Formula; Symmetry; Theory; Remark; Result; observed
BaAg2O4; I4_1/a; HSE06; -; calculated direct band gap 2.51 eV; -
La2ZnO2Te2; P-4m2; r2SCAN; -; calculated direct band gap 2.19 eV; -
RbGeTaS5; P-1; HSE06; -; "calculated direct band gap 1.65 eV; calculated Eg (with SOC) 1.63 eV"; band gap 1.92 eV (triclinic)
Sr2CoTaO6; Fm-3m; r2SCAN; -; calculated direct band gap 1.70 eV; -
NbS2Cl2; C2/c; r²SCAN+rVV10; -; calculated direct band gap 1.80 eV; -
KCuO; Cmcm; HSE06; -; calculated direct band gap 2.39 eV; -
Sr2PdO3; Immm; HSE06; -; "calculated direct band gap 2.36 eV; ρ_calc 6.08 g/cm³; energy relative to the most stable decomposition products -36 meV per atom"; density 6.06 g/cm³ (X-ray density, X-ray powder diffraction)
Ta3Ir3ZnSb2; Imm2; HSE06; -; "calculated direct band gap 1.42 eV; ρ_calc 13.84 g/cm³; energy relative to the most stable decomposition products -37 meV per atom"; -
GaOF; Pmn21; HSE06; -; calculated direct band gap 3.90 eV; -
CsLi2BrCl2; Immm; HSE06; -; calculated direct band gap 6.37 eV; -
Rb2Na2BaP2; R-3m; HSE06; -; calculated direct band gap 0.70 eV; -
Tl2HgSnSe4; I-42m; HSE06; -; calculated direct band gap 1.13 eV; band gap 1.26 eV
NaOsAlH6; P312; HSE06; -; calculated direct band gap 3.54 eV; -
AgSiAs; R3m; HSE06; -; calculated direct band gap 1.89 eV; -
Li2SnF6; P-31m; HSE06; -; "calculated direct band gap 7.89 eV; ρ_calc 4.19 g/cm³; energy relative to the most stable decomposition products -40 meV per atom"; -
AgI3; Immm; HSE06; -; calculated direct band gap 0.34 eV; -
Tl4SeCl2; Cc; HSE06; -; calculated direct band gap 1.78 eV; -
selenium dioxide; P4_2/mbc; HSE06; -; calculated direct band gap 5.43 eV; -
fergusonite-type neodymium tantalate; -; HSE06; 4f levels left out; calculated direct band gap 5.87 eV; -
švenekite (calcium dihydrogen arsenate); -; HSE06; -; calculated direct band gap 6.15 eV; -
CsAgICl; Cmc2_1; HSE06; -; "calculated direct band gap 3.61 eV; calculated Eg (with SOC) 3.48 eV"; -
trigonal lithium niobate; -; HSE06; -; calculated direct band gap 5.12 eV; smallest direct gap 4.12 eV (optical absorption)
SrCaGe; Pnma; HSE06; -; calculated direct band gap 0.88 eV; -
Rb2Pt; Fm-3m; HSE06; -; calculated direct band gap 2.36 eV; -